Simulation summary

[PBEsol] LaOs3Pb2 [P6/mmm], at 3 GPa: V/N = 20.3 Å³ per atom
[MACE-MPA-0 (machine-learned potential)] trigonal cadmium zinc telluride CdZnTe2 [P3m1]: V/N = 33.2 Å³ per atom
[PBE] tetragonal strontium titanium tin oxide Sr3Ti2SnO9 [P4/mmm], (001) plane strained biaxially by +4.5%: mean biaxial stress (tension positive) = 11.88 GPa
[HSE06] trigonal Ge2SbScTe5 [P3m1]: theoretical VBM–CBM gap = 0.64 eV
[r2SCAN+rVV10] BrF3 [Cmc21] (remark: doubtful: it relaxed to a cell whose proportions differ from the given one's by over 8%): theoretical minimum direct band gap = 2.887 eV
[LDA] monoclinic indium copper oxide InCu7O4 [C2/m], ε_[001] = -1%, uniaxial: hole effective mass m_h* harmonically averaged over directions = 1.409 mₑ
[PBE] tetragonal HfO2 (hafnium oxide) [P42/nmc] (remark: doubtful): hole effective mass m_h* harmonically averaged over directions = 1.248 mₑ, arithmetic mean of the Voigt and Reuss shear moduli = 48.21 GPa, aggregate Young's modulus Y (VRH) = 132.8 GPa, second-order elastic constant C44 = 6.63 GPa, ν_VRH = 0.377 [experiment: HfO2 (P21/c): shear modulus 109.2 GPa (powder, sonic resonance at room temperature); HfO2 (phase not stated): Young's modulus 220 GPa, Poisson's ratio 0.25 (bulk value)]
[PBEsol] ZrTi3O8 [Cm], -1.5% biaxial strain in the (010) plane: a = 10.41 Å, unit-cell edge length b = 3.886 Å, unit cell dimension c = 7.534 Å, mass per unit volume = 4.232 g/cc, mean nearest-neighbor separation = 1.917 Å, shortest Ti nearest-neighbour distance = 1.866 Å